Calculated properties

compound & symmetry & method & remark & result & measured \\
\hline
ordered W0.75Mo0.25Se0.5S1.5 & P3m1 & r2SCAN+rVV10 & - & mean Bader atomic volume of tungsten 13.1 Å³; mean Bader atomic volume of molybdenum 12.5 Å³; mean Bader atomic volume of selenium 22.7 Å³; mean Bader atomic volume of sulfur 21.2 Å³ & - \\
cesium potassium iridium oxide (Cs2K2IrO6) & C2/m & DFT-HSE06 & - & calculated minimum vertical gap between the valence and conduction bands 1.43 eV & - \\
FrTaSiS5 & P-1 & DFT-r2SCAN & - & E_g (r2SCAN, no SOC) 1.19 eV & - \\
CaAu6Sn intermetallic & P-1 & DFT-r2SCAN & - & D(E_F) with spin-orbit interaction 0.34 per eV per atom & - \\
ScZr2Ru2 intermetallic & Cmcm & DFT-r2SCAN & - & single-crystal elastic constant C44 88.7 GPa; single-crystal elastic constant C55 54.5 GPa; single-crystal elastic constant C66 73.0 GPa & - \\
LaZrAu2Ga2 intermetallic & P-6m2 & DFT-r2SCAN & - & volume per atom 21.1 Å³ per atom & - \\
Cu5As & P-62m & DFT-r2SCAN & - & imaginary dielectric function ε_2 (interband only) at 0.5 eV 47; imaginary dielectric function ε_2 (interband only) at 0.75 eV 31; imaginary dielectric function ε_2 (interband only) at 1 eV 15; imaginary dielectric function ε_2 (interband only) at 1.25 eV 23; imaginary dielectric function ε_2 (interband only) at 1.5 eV 38; imaginary dielectric function ε_2 (interband only) at 2 eV 23 & - \\
PtAgAuZn intermetallic & P4mm & DFT-r2SCAN & - & DOS at E_F 0.25 per eV per atom & - \\
C10H8Cl2CuN2 & C2/c & r2SCAN+rVV10 & - & N 2p orbital occupancy per atom 3.4; nitrogen 2p band centre (filled states only, valence band top at zero) -5.07 eV; H 1s orbital occupancy per atom 0.7; hydrogen 1s band centre (filled states only, valence band top at zero) -6.26 eV; Cu 3d orbital occupancy per atom 9.3; copper 3d band centre (filled states only, valence band top at zero) -2.16 eV & - \\
Rh5B2 & C2/c & DFT-r2SCAN & - & imaginary dielectric function ε_2 (interband only) at 0.5 eV 183; imaginary dielectric function ε_2 (interband only) at 0.75 eV 105; imaginary dielectric function ε_2 (interband only) at 1 eV 67; imaginary dielectric function ε_2 (interband only) at 1.25 eV 45; imaginary dielectric function ε_2 (interband only) at 1.5 eV 34; imaginary dielectric function ε_2 (interband only) at 2 eV 22 & - \\
copper hafnium fluoride (CuHfF6) & C2/m & r2SCAN+U & - & magnetic moment 0.00 Bohr magnetons per atom & - \\
TbNiSb2 & P4/nmm & DFT-r2SCAN & - & mean Bader atomic volume of terbium 17.6 Å³; mean Bader atomic volume of nickel 14.3 Å³; mean Bader atomic volume of antimony 28.5 Å³ & - \\
Ac2N2Te & C2/c & DFT-HSE06 & - & calculated E_g 1.33 eV & - \\
sodium lithium titanium chloride (NaLi2TiCl6) & P1 & r2SCAN+U & - & magnitude of C_Q(Ti) 52.7 MHz; highest pure quadrupole resonance frequency of titanium 11.3 MHz & - \\
LiCePo2 & R-3m & r2SCAN+rVV10 & - & E_coh per atom 3.96 eV/atom; crystallographic density D_x 7.14 g/cm3; formation energy with SOC -1.153 eV/atom & - \\
strontium rhodium platinum boride (Sr2Rh4PtB4) & Fmmm & DFT-r2SCAN & - & Rh 4d orbital occupancy per atom 8.3; DOS-weighted average of E − E_F over occupied Rh 4d states -3.43 eV; Pt 5d orbital occupancy per atom 8.8; DOS-weighted average of E − E_F over occupied Pt 5d states -4.34 eV; B 2p orbital occupancy per atom 2.5; DOS-weighted average of E − E_F over occupied B 2p states -4.06 eV & - \\
Ba2Bi2CuMgF14 & C2/c & r2SCAN+U & - & magnitude of C_Q(Bi) 164 MHz; highest pure quadrupole resonance frequency of bismuth 26.2 MHz; electric field gradient V_zz at Cu -22.5 ×10²¹ V/m²; EFG asymmetry (Cu) 0.06; magnitude of C_Q(Cu) 120 MHz; highest pure quadrupole resonance frequency of copper 59.8 MHz & - \\
CaFe(SO4)2 & C2/m & r2SCAN+U shifted to the HSE06 gap & - & 589 nm refractive index along an indicatrix axis inclined at 4° to b 1.66; n(589 nm) at 10° from the a axis 1.66; principal refractive index at 589 nm (axis nearly normal to the ab plane) 1.68 & - \\
Rb2AmTe3O12 & R-3m & DFT-r2SCAN & - & average partial charge on rubidium by Bader partitioning 0.92 e; average partial charge on americium by Bader partitioning 2.45 e; average partial charge on tellurium by Bader partitioning 3.49 e; average partial charge on oxygen by Bader partitioning -1.23 e & - \\
iron aluminum silicide (Fe3Al2Si) & P63/mmc & DFT-r2SCAN & - & Fe 3d orbital occupancy per atom 6.9; DOS-weighted average of E − E_F over occupied Fe 3d states -2.44 eV; Al 3p orbital occupancy per atom 2.4; DOS-weighted average of E − E_F over occupied Al 3p states -4.14 eV; Si 3p orbital occupancy per atom 3.0; DOS-weighted average of E − E_F over occupied Si 3p states -4.61 eV & - \\
CH5ClNO3PZn & P21/c & r2SCAN+rVV10 & - & CBM effective mass 0.68 m_e & - \\
Na2BaCeF8 & I-4m2 & DFT-r2SCAN & - & Ba 5p orbital occupancy per atom 5.9; barium 5p band centre (filled states only, valence band top at zero) -8.00 eV; Ce 5d orbital occupancy per atom 1.1; cerium 5d band centre (filled states only, valence band top at zero) -2.18 eV; Ce 4f orbital occupancy per atom 0.8; cerium 4f band centre (filled states only, valence band top at zero) -1.07 eV & - \\
WTeSe & P-3m1 & r2SCAN + SOC & - & SOC-corrected r2SCAN band gap 0.38 eV & - \\
Li2CuSb & F-43m & DFT-r2SCAN & - & CBM effective mass 0.48 m_e & - \\
Y2NiSi3 & Fmmm & DFT-r2SCAN & - & imaginary dielectric function ε_2 (interband only) at 0.5 eV 31; imaginary dielectric function ε_2 (interband only) at 0.75 eV 21; imaginary dielectric function ε_2 (interband only) at 1 eV 13; imaginary dielectric function ε_2 (interband only) at 1.25 eV 14; imaginary dielectric function ε_2 (interband only) at 1.5 eV 16; imaginary dielectric function ε_2 (interband only) at 2 eV 18 & - \\
CoGeO3 & C2/c & r2SCAN+U & - & maximum local spin magnetic moment μ_spin within a sphere 2.62 Bohr magnetons & ordered moment = 4.39 μB (single crystal, for Co, 3 K, single-crystal neutron diffraction) \\
Y2Si(PO4)2(P2O7) & P21212 & DFT-r2SCAN & - & E_g (r2SCAN, no SOC) 6.42 eV & - \\
lanthanum nickel palladium antimonide (La2NiPdSb2) & P-6m2 & DFT-r2SCAN & - & Pd 4d orbital occupancy per atom 9.3; DOS-weighted average of E − E_F over occupied Pd 4d states -3.46 eV; Sb 5s orbital occupancy per atom 1.5; DOS-weighted average of E − E_F over occupied Sb 5s states -9.96 eV; Sb 5p orbital occupancy per atom 3.7; DOS-weighted average of E − E_F over occupied Sb 5p states -3.13 eV & - \\
Zr4GaGe & P4/mcc & DFT-r2SCAN & metallic, and in good metals electrons carry most of the heat & ratio of bulk modulus to shear modulus 1.51; longitudinal sound velocity 5.67 km s⁻¹; transverse elastic wave velocity v_t 3.36 km s⁻¹; Debye-averaged speed of sound 3.72 km s⁻¹; Debye temperature (Θ_D) 407 K; minimum lattice thermal conductivity κ_min 0.93 W/m-K & - \\
yttrium tin silicide (Y5SnSi2) & I4/mcm & DFT-r2SCAN & - & shear modulus μ 41.6 GPa; E 103 GPa; ν 0.24; crystallographic density D_x 4.96 g/cm3; B 65.2 GPa; universal anisotropic index 0.43 & - \\
Ni2In-type CaF2 & P63/mmc & GW (G0W0@r2SCAN) & - & calculated minimum vertical gap between the valence and conduction bands 10.62 eV; quasi-particle pole strength at the valence band top 0.80; Z_CBM 0.88 & CaF2 (Fm-3m): smallest direct gap = 12.1 eV (far-UV reflectance) \\
manganese iron chromium oxide (MnFeCrO4) & P4122 & r2SCAN+U & - & electron effective mass along c 10 m_e & - \\